With r²SCAN+D3(BJ), we obtain for orthorhombic CdSn2ZnO4 (Imm2, orthorhombic) (3 GPa) an atomic volume of 15.3 Å^3/atom.
With PBE+D3(BJ), we obtain for WMo2S6 (Cm) (+1.5% biaxial strain in the (001) plane) a calculated energy band gap of 0.66 eV.
With GGA-PBE, we obtain for TiO2-II (Pbcn) (at 6 GPa) an atomic volume of 10.2 Å^3/atom. In the lab, TiO2 (P42/mnm) at ambient pressure shows a volume of 10.38 Å³/atom (diffraction).
With rVV10, we obtain for CdI2-type MgI2 (P-3m1) an atomic volume of 34.6 Å^3/atom. In experiments on MgI2 (P-3m1), the volume is 34.18 Å³/atom (150 K, diffraction).